Calculated properties

With MEAM (force field), we obtain for 27R-CSi (R3m) (uniaxial [0001] strain of +3%) an energy relative to the unstrained cell of 14.43 meV/atom and a uniaxial stress, positive in tension of 14.20 GPa.
Calculations on hcp Cu ((0001) in-plane biaxial strain of +2%, no out-of-plane cell relaxation) with DFT-PBE yield a lowest optical phonon at the zone centre (negative if imaginary) of 101.9 cm⁻¹.
Calculations on BaGa₈Sr (C2/m) (uniaxial [100] strain of -1%) with DFT-PBE yield a longest distance from Ba to its first shell of neighbours of 3.561 Å and a mean transverse strain of 0.302 %.
With DFT-PBEsol, we obtain for hexagonal delafossite CuO₂Sc (-1% biaxial strain parallel to (0001)) an energy relative to the unstrained cell of 2.319 meV/atom.
With MACE-MPA-0 (machine-learned potential), we obtain for CoFeNi₂ (Cm) a bulk modulus of 188 GPa.
With non-SCC DFTB (tight binding), we obtain for O₂Si (P6₃22) (+1.5% biaxial strain parallel to (112̄0)) an energy relative to the unstrained cell of 3.919 meV/atom and a mean in-plane stress, positive in tension of 2.812 GPa.
With DFT-PBE, we obtain for BaO₆SrTi₂ (P4/mmm) (uniaxial [001] strain of +0.8%) a mean transverse strain of -0.197 %.
With DFT-PBE, we obtain for FeMo₂ (Fmmm) (uniaxial [001] strain of +2%) a computed band gap of 0.00 eV.
Calculations on Na₃S₄Sb (I4̄3m) (+2.25% shear deformation between [001] and [110]) with vdW-DF-cx yield a computed smallest direct gap of 1.833 eV.
Calculations on HfSi₂Zr (Pmmm) (using the ZrTiSi₂ cell parameters) with DFT-PBE (remark: doubtful) yield a density of states within about 0.2 eV of the Fermi level of 0.384 states/eV per atom.
Calculations on rhombohedral BiFeO₃ (R3c) (at 1.5 GPa) with DFT-PBE yield a volume of 12.6 Å³/atom. Experiment gives BiFeO3 (R3c) at ambient pressure a volume of 12.47 Å³/atom (295 K, diffraction).
With DFT (LDA), we obtain for MoS₃SeTa (P3m1) (-0.8% biaxial strain parallel to (0001)) a density of states within about 0.2 eV of the Fermi level of 0.408 states/eV per atom.
Calculations on O₆Pb₂TiZr (Pmm2) (+1.5% biaxial strain parallel to (010)) with SCAN yield a computed band gap of 2.71 eV.
Calculations on Co (Fm-3m) (spins ferromagnetic) with WC yield a net magnetic moment of 1.61 μB/atom. In the lab, Co (close-packed cubic, Fm-3m) shows a saturation moment per atom of 1.7 μB.
Calculations on PbSnSTe (C2/m) (+1% uniaxial strain along [010]) with PET-MAD-S 1.6 (machine-learned potential) yield an energy relative to the unstrained cell of 0.440 meV/atom and a uniaxial stress, positive in tension of 0.474 GPa.
Calculations on PdPtSi₂ (Pmc2₁) (+3.6% biaxial strain parallel to (010)) with DFT-r2SCAN yield a longest distance from Si to its first shell of neighbours of 2.933 Å and a strain normal to the (010) plane of -3.303 %.
Calculations on O₈Si₃Sn (C2/m) (-1% biaxial strain parallel to (010)) with DFT-PBEsol yield a volume of 8.7 Å³/atom.
Calculations on CK₄SeZn (R3m) (-2% biaxial strain parallel to (0001)) with PET-OMat-S (machine-learned potential) yield an energy relative to the unstrained cell of 3.009 meV/atom and a mean in-plane stress, positive in tension of -0.767 GPa.
With DFT-PBEsol, we obtain for LaAlO3 (P21/m) a hole mass (harmonic mean over directions) of 1.244 m_e.
With PET-OMAD-S (machine-learned potential), we obtain for Cd₄SSeTe₂ (Pm) a volume of 30.2 Å³/atom.
With DFT-PBE, we obtain for MoSi₈TiZr₂ (P2) (uniaxial [100] strain of +2%) a longest distance from Si to its first shell of neighbours of 2.965 Å and a mean transverse strain of -0.490 %.
With MACE-MPA-0 (machine-learned potential), we obtain for Y3TaO7 (C2221) a volume of 13.7 Å³/atom. Experimentally, it has a volume of 13.17 Å³/atom (diffraction).
With DFT-PBEsol, we obtain for C40 Si₂Ta a volume of 14.3 Å³/atom. When Si2Ta (P6422) is measured, the volume is 14.47 Å³/atom (diffraction).
Calculations on SiTiW (Cmcm) with DFT-PBEsol yield a density of states within about 0.2 eV of the Fermi level of 0.746 states/eV per atom.